First-principles data

1. CGe2Si3 [No. 156], biaxial ε∥ = -0.5%, (10-10) plane: GFN1-xTB (tight binding) density of states within about 0.2 eV of the Fermi level 0.074 states/eV per atom, energy relative to the unstrained cell -8.903 meV/atom, mean in-plane stress, positive in tension 2.251 GPa
2. Mg2SSe [No. 156]: DFT (LDA) shear modulus (Hill average) 15.66 GPa, Young's modulus (Hill average) 42.84 GPa, elastic constant C11 78.93 GPa, elastic constant C12 47.48 GPa, elastic constant C13 41.75 GPa
3. W4Se3Te5 [P3m1], +1.6% biaxial strain in the (0001) plane, other dimensions held: rev-vdW-DF2 mean distance to the nearest neighbour 2.658 Å, shortest distance from W to its first shell of neighbours 2.580 Å, longest distance from W to its first shell of neighbours 2.740 Å
4. Ag6LuY [No. 166]: DFT-PBEsol formation energy -0.23 eV per atom
5. GaInSeTe [No. 46], [100] axis strained uniaxially by +2%: HSE03 (remark: doubtful: the gap is so narrow that the bands may be crossed or inverted) theoretical smallest direct gap 0.113 eV
6. Hf3ZrO8 [Pmm2], +2.25% biaxial strain in the (100) plane, other dimensions held: WC (remark: doubtful: the result may have an error that comes from the set-up or the analysis) electron effective mass 1.02 electron masses
7. AlLaN3Sc [No. 156]: DFT (r2SCAN) electron effective mass 0.33 electron masses
8. PbMnCl2I2, sheet, +1.2% biaxial strain in its plane: MACE-MPA-0 (machine-learned potential) energy relative to the unstrained cell 1.513 meV/atom, mean in-plane stress, positive in tension 0.384 N/m
9. CuAu-ordered AlAs2Ga [No. 115], [100] axis strained uniaxially by -3%: HSE06@PBE theoretical band gap 1.57 eV
10. AlCoN2Ti4 [No. 187]: DFT (r2SCAN) density of states within about 0.2 eV of the Fermi level 0.731 states/eV per atom
11. CuNi2Sn [No. 38]: CHGNet 0.3.0 (machine-learned potential) volume 13.3 Å³ per atom; vs experiment: CuNi2Sn (Fm-3m): volume = 13.05 Å³/atom (diffraction)
12. AgCuGa2Se4 [No. 82], +2% (001) biaxial strain, out-of-plane dimension fixed: DFT-PBE energy relative to the unstrained cell 6.689 meV/atom, mean in-plane stress, positive in tension 2.164 GPa